DFT results

Crystal	Symmetry	System	Theory	Remark	Result	experiment
tetragonal aluminum thiophosphate (AlPS4)	#82	+1% biaxial strain in the (001) plane	OFR2	-	strain energy 0.186 meV per atom; mean in-plane stress σ_∥ (positive = tensile) 0.214 GPa	-
cubic cadmium oxide (CdO)	#216	-	r²SCAN	-	unit-cell parameter a 5.072 angstrom; ρ 6.537 g/cm3; average nearest-neighbor distance ⟨d_NN⟩ 2.196 angstrom; average distance d_avg from O to the 4 nearest atoms 2.196 angstrom	CdO (rock-salt, Fm-3m): density = 8.15 g/cm³
BaLaCu2Sb2	P-3m1	-	LDA	doubtful: it includes the strain energy of another functional's geometry	formation energy -0.74 eV atom⁻¹	-
Mg2HgO3	Cmcm	-	PET-OMat-S (machine-learned potential)	-	cell volume per atom 11.8 A^3/atom	-
monoclinic PbSnSSe	#10	+1.6% biaxial strain in the (010) plane, other dimensions held	r²SCAN	-	strain energy 4.979 meV per atom; mean in-plane stress σ_∥ (positive = tensile) 1.827 GPa	-
monoclinic Na2LiVS2Se2	#3	-	vdW-DF2	-	E_mix (ref. Li3VS2Se2 and Na3VS2Se2, both Cmm2) -2.535 meV per atom	-
rhombohedral ZnCdSn2O6	#146	-	r²SCAN	-	ε_s 15.0	-
orthorhombic TaPt2	#63	-	PBEsol	-	unit-cell parameter a 8.390 angstrom; b-axis lattice constant 4.799 angstrom; unit-cell parameter c 4.724 angstrom; ρ 19.94 g/cm3; average nearest-neighbor distance ⟨d_NN⟩ 2.707 angstrom; d_min(Pt–first shell) 2.707 angstrom	a = 8.403, b = 4.785, c = 4.744 Å (diffraction, on the paper's own axes)
monoclinic Ag3TaS2Te2	#5	-	PBEsol	-	cell volume per atom 26.1 A^3/atom	-
rhombohedral Li2TlAsI6	#148	-	HSE06	-	bulk modulus B_0 11 GPa	-
monoclinic Nb2Co3Pd	#5	-	PBEsol	-	density of states within about 0.4 eV of the Fermi energy 1.248 states/eV per atom; spin polarisation near the Fermi level -35.66 %; G_VRH 64.41 GPa; VRH Young's modulus 175.5 GPa; maximum zone-centre vibrational frequency of the computational cell 270.6 cm⁻¹; maximum local spin moment 0.982 Bohr magnetons	-
tetragonal LaMn2Ga2C	#123	-	MACE-MPA-0 (machine-learned potential)	-	maximum zone-centre vibrational frequency of the computational cell 517.3 cm⁻¹	-